At the PBE level, orthorhombic tridymite (silicon(IV) oxide) (C222₁) (uniaxial strain ε = -0.75% along [100]) shows a lattice constant a of 4.996 Å, a lattice constant b of 8.900 Å, a lattice constant c of 8.368 Å, a density of 2.145 g/cm³, a mean distance to the nearest neighbour of 1.621 Å and a shortest distance from Si to its first shell of neighbours of 1.616 Å. In the lab, SiO2 (C2221) shows a = 5.034, b = 8.755, c = 8.212 Å (diffraction, on the paper's own axes). In the lab, unstrained SiO2 (α-tridymite, C2221) shows a density of 2.26 g/cm³.
According to r2SCAN, TaWMo2P4 (Pmm2) has a lattice constant a of 3.212 Å, a lattice constant b of 3.254 Å, a lattice constant c of 11.32 Å, a density of 9.554 g/cm³ and a mean distance to the nearest neighbour of 2.467 Å.
According to r2SCAN, ordered W₀.₇₅Mo₀.₂₅O₃ (Cm) (uniaxial strain ε = -1.2% along [100]) has a lattice constant a of 10.60 Å, a lattice constant b of 10.77 Å, a lattice constant c of 3.925 Å, a density of 6.223 g/cm³, a mean distance to the nearest neighbour of 1.786 Å and a shortest distance from Mo to its first shell of neighbours of 1.723 Å.
At the PBE level, L10 NiFe shows a lattice constant a of 2.514 Å, a lattice constant c of 3.576 Å, a density of 8.412 g/cm³, a mean distance to the nearest neighbour of 2.514 Å and a shortest distance from Ni to another atom of 2.514 Å. Experimentally, it has a = 2.533, c = 3.582 Å (diffraction). Experimentally, NiFe (tetrataenite, P4/mmm) has a density of 8.275 g/cm³ (calculated from cell).
At the PBEsol level, InAlN2 (Cm) shows a lattice constant a of 12.12 Å, a lattice constant b of 3.307 Å, a lattice constant c of 5.771 Å, a density of 5.507 g/cm³, a mean distance to the nearest neighbour of 1.959 Å and a β of the conventional cell of 117.7 °.
According to PBE+U, NaCoGe₃O₈ (Pc) has a lattice constant a of 8.582 Å, a lattice constant b of 5.038 Å, a lattice constant c of 12.30 Å and a β of the conventional cell of 131.5 °.
According to PBE, Fe₂Co₂Ni (C2/m) (P = 2.5 GPa) has a lattice constant a of 8.252 Å, a lattice constant b of 2.483 Å, a lattice constant c of 6.128 Å, a density of 8.606 g/cm³, a mean distance to the nearest neighbour of 2.459 Å and a shortest distance from Ni to its first shell of neighbours of 2.474 Å.
According to PBE, CuBiTeSe (Pmc2₁) has a lattice constant a of 4.250 Å, a lattice constant b of 4.370 Å, a lattice constant c of 12.63 Å, a density of 6.783 g/cm³, a mean distance to the nearest neighbour of 2.544 Å and a shortest distance from Bi to its first shell of neighbours of 2.713 Å.
At the PBEsol level, a 2D sheet of ordered GeS₀.₅Se₀.₅ (+1% uniaxial strain along the shortest lattice vector) shows a lattice constant a of 3.886 Å, a lattice constant b of 4.007 Å, a mean distance to the nearest neighbour of 2.440 Å, a height between the outermost atoms of 2.491 Å, a shortest distance from Se to its first shell of neighbours of 2.513 Å and a longest distance from Se to its first shell of neighbours of 2.653 Å.
At the PBEsol level, ordered In₀.₅Ga₀.₅Sb (P3m1) shows a lattice constant a of 4.451 Å, a lattice constant c of 7.357 Å, a density of 5.630 g/cm³ and a mean distance to the nearest neighbour of 2.698 Å.
At the PBE level, KInSe₂ (I4̄2d) (+1% isotropic strain within the (001) plane) shows a lattice constant a of 7.646 Å, a lattice constant c of 9.445 Å, a density of 3.751 g/cm³, a mean distance to the nearest neighbour of 2.804 Å, a shortest distance from K to its first shell of neighbours of 3.332 Å and a longest distance from K to its first shell of neighbours of 3.332 Å.
At the PBE level, GaB4P5 (Cm) shows a lattice constant a of 11.08 Å, a lattice constant b of 3.324 Å, a lattice constant c of 8.223 Å, a density of 3.355 g/cm³, a mean distance to the nearest neighbour of 2.009 Å and a β of the conventional cell of 118.9 °.
According to PBEsol, Ag₆ZnSn (Pmm2) (+1.2% isotropic strain within the (100) plane) has a lattice constant a of 4.619 Å, a lattice constant b of 5.898 Å, a lattice constant c of 5.072 Å, a density of 9.992 g/cm³, a mean distance to the nearest neighbour of 2.852 Å and a shortest distance from Ag to its first shell of neighbours of 2.828 Å.
At the PBEsol level, CaIn₂Si₂ (P4mm) (uniaxial strain ε = +1% along [001]) shows a lattice constant a of 4.341 Å, a lattice constant c of 7.226 Å, a density of 3.975 g/cm³, a mean distance to the nearest neighbour of 2.782 Å, a shortest distance from Si to its first shell of neighbours of 2.689 Å and a longest distance from Si to its first shell of neighbours of 3.170 Å.
At the LDA level, Si₂CGe (P3m1) (P = 4 GPa) shows a lattice constant a of 3.338 Å, a lattice constant c of 11.79 Å, a density of 4.108 g/cm³, a mean distance to the nearest neighbour of 2.035 Å, a shortest distance from C to its first shell of neighbours of 1.873 Å and a longest distance from C to its first shell of neighbours of 2.000 Å.
At the PBE level, Ga3AsSb2 (Imm2) (-1.6% uniaxial strain along [100]) shows a lattice constant a of 4.223 Å, a lattice constant b of 12.86 Å, a lattice constant c of 6.087 Å, a density of 5.300 g/cm³, a mean distance to the nearest neighbour of 2.554 Å and a shortest distance from Ga to its first shell of neighbours of 2.494 Å.
According to PBEsol, Sn3Bi2 (Pn-3m) (at 2 GPa) has a lattice constant a of 7.093 Å, a density of 7.203 g/cm³, a mean distance to the nearest neighbour of 3.072 Å, a shortest distance from Bi to its first shell of neighbours of 3.072 Å, a longest distance from Bi to its first shell of neighbours of 3.072 Å and a change in volume of -4.575 %.
At the PBE level, TaNbO₅ (Cmcm) shows a lattice constant a of 7.462 Å, a lattice constant b of 9.633 Å, a lattice constant c of 7.466 Å, a density of 4.380 g/cm³ and a mean distance to the nearest neighbour of 1.916 Å.
At the r²SCAN+rVV10 level, NbW₃Se₈ (Pmm2) shows a lattice constant a of 3.346 Å, a lattice constant b of 13.03 Å, a lattice constant c of 5.795 Å, a density of 8.385 g/cm³ and a mean distance to the nearest neighbour of 2.541 Å.
At the r2SCAN level, ordered PdNi₃Ge₃.₅Si₀.₅ (Pm) (-1% isotropic strain within the (001) plane) shows a lattice constant a of 5.383 Å, a lattice constant b of 3.414 Å, a lattice constant c of 11.94 Å, a density of 8.339 g/cm³, a mean distance to the nearest neighbour of 2.346 Å and a shortest distance from Ni to its first shell of neighbours of 2.230 Å.
According to rVV10, ordered W₀.₇₅Mo₀.₂₅Se₂ (Imm2) (uniaxial strain ε = -1.5% along [001]) has a lattice constant a of 3.364 Å, a lattice constant b of 26.41 Å, a lattice constant c of 5.721 Å, a density of 8.358 g/cm³, a mean distance to the nearest neighbour of 2.560 Å and a shortest distance from W to its first shell of neighbours of 2.556 Å.
According to PBE, In2PN (P3m1) has a lattice constant a of 3.873 Å, a lattice constant c of 6.437 Å, a density of 5.454 g/cm³, a mean distance to the nearest neighbour of 2.292 Å, a shortest distance from P to its first shell of neighbours of 2.483 Å and a longest distance from P to its first shell of neighbours of 2.580 Å.
According to PBE+D3(BJ), In2Ga6Se5S3 (P3m1) has a lattice constant a of 3.774 Å, a lattice constant c of 31.89 Å, a density of 4.808 g/cm³, a mean distance to the nearest neighbour of 2.476 Å, a shortest distance from In to its first shell of neighbours of 2.508 Å and a longest distance from In to its first shell of neighbours of 2.617 Å.
According to r2SCAN, NbW2Ta (P2/m) (-0.8% biaxial strain in the (001) plane) has a lattice constant a of 2.783 Å, a lattice constant b of 4.517 Å, a lattice constant c of 5.393 Å, a density of 15.93 g/cm³, a mean distance to the nearest neighbour of 2.775 Å and a shortest distance from W to its first shell of neighbours of 2.774 Å.
At the r2SCAN level, BNT (C2/m) (+1% isotropic strain within the (100) plane) shows a lattice constant a of 10.71 Å, a lattice constant b of 5.478 Å, a lattice constant c of 5.681 Å, a density of 4.551 g/cm³, a mean distance to the nearest neighbour of 1.945 Å and a shortest distance from Bi to its first shell of neighbours of 2.315 Å. Experimentally, unstrained Na0.5Bi0.5TiO3 (alloy, rhombohedral perovskite, R3c) has a density of 6.01 g/cm³ (ceramic, X-ray density, powder XRD Rietveld).
According to LDA, ordered Ta₀.₅Nb₀.₅C (P6̄) has a lattice constant a of 5.229 Å, a lattice constant c of 5.966 Å, a density of 10.50 g/cm³, a mean distance to the nearest neighbour of 2.142 Å, a shortest distance from Nb to its first shell of neighbours of 2.168 Å and a longest distance from Nb to its first shell of neighbours of 2.189 Å.
At the LDA level, PtCuSn₂ (P3̄m1) shows a lattice constant a of 4.068 Å, a lattice constant c of 5.194 Å, a density of 11.07 g/cm³, a mean distance to the nearest neighbour of 2.635 Å, a shortest distance from Sn to its first shell of neighbours of 2.672 Å and a longest distance from Sn to its first shell of neighbours of 2.695 Å.
According to PBE, Zr₄CN₃ (Cmmm) (uniaxial strain ε = +2% along [001]) has a lattice constant a of 6.503 Å, a lattice constant b of 9.220 Å, a lattice constant c of 3.337 Å, a density of 6.954 g/cm³, a mean distance to the nearest neighbour of 2.301 Å and a shortest distance from Zr to its first shell of neighbours of 2.290 Å.
At the PBE level, InN (F-43m) (at 4.5 GPa) shows a lattice constant a of 4.994 Å, a density of 6.869 g/cm³, a mean distance to the nearest neighbour of 2.163 Å and a mean distance from the In site to its 4 nearest neighbours of 2.163 Å. In the lab, InN (cubic, F-43m) at ambient pressure shows a density of 6.97 g/cm³ (X-ray). In the lab, InN (zincblende, F-43m) at ambient pressure shows a = 5 Å (298 K).
According to PBE+D3(BJ), ScHS₂ (Cmc2₁) (+1% isotropic strain within the (010) plane) has a lattice constant a of 3.756 Å, a lattice constant b of 15.77 Å, a lattice constant c of 5.135 Å, a density of 2.403 g/cm³, a mean distance to the nearest neighbour of 1.960 Å and a shortest distance from S to its first shell of neighbours of 1.369 Å.
At the PBE level, In5PAs4 (R3m) shows a lattice constant a of 4.345 Å, a lattice constant c of 53.19 Å, a density of 5.184 g/cm³ and a mean distance to the nearest neighbour of 2.648 Å.
At the PBEsol level, beta-elemental tin (I4₁/amd) shows a lattice constant a of 5.825 Å, a lattice constant c of 3.167 Å, a density of 7.336 g/cm³, a mean distance to the nearest neighbour of 3.018 Å and a shortest distance from Sn to another atom of 3.018 Å. Measurements on it find a = 5.831, c = 3.182 Å (β) and a density of 7.28 g/cm³ (white (β), 298 K).